With r²SCAN, we obtain for Nd14Bi6O15 (space group No. 115) a difference in reflectivity between polarization directions at a wavelength of 633 nm of 41 points and a red-green coordinate a* minus yellow-blue coordinate b* of 43.
With r2SCAN+rVV10, we obtain for LiCu4B9C12N9I5 (space group No. 1) a mass per unit volume of 3.76 g/cm3, a signed distance to the hull of all other phases (positive above) of 44 meV atom⁻¹ and a cohesion energy of 6.14 eV/atom.
With r²SCAN, we obtain for CaIn4Pb5 (space group No. 123) a mass per unit volume of 8.93 g/cm3, a signed distance to the hull of all other phases (positive above) of 30 meV atom⁻¹, a cohesion energy of 2.72 eV/atom and a DOS at the Fermi level of 0.49 per eV per atom.
With r2SCAN+U, we obtain for tungstic oxide (space group No. 109) a V/N of 17 Å3/atom. As measured, WO3 (P21/c) has a volume of 13.24 Å³/atom (diffraction).
Calculations on Cs2RbAsTe3 (space group No. 15) with r2SCAN+rVV10 yield a formation enthalpy of -0.9 eV/atom.
With r²SCAN, we obtain for a (001) slab of HgAl2SiSb4 (space group No. 82) (remark: may be polar) a surface energy σ of 0.6 J/m2.
Calculations on ZrIn2 (space group I41/amd) with r²SCAN yield a bulk elastic modulus of 91 GPa.
With r2SCAN+rVV10, we obtain for a (110) slab of Cs2MgGeTe4 (space group No. 121) an ionisation energy of 3.2 eV.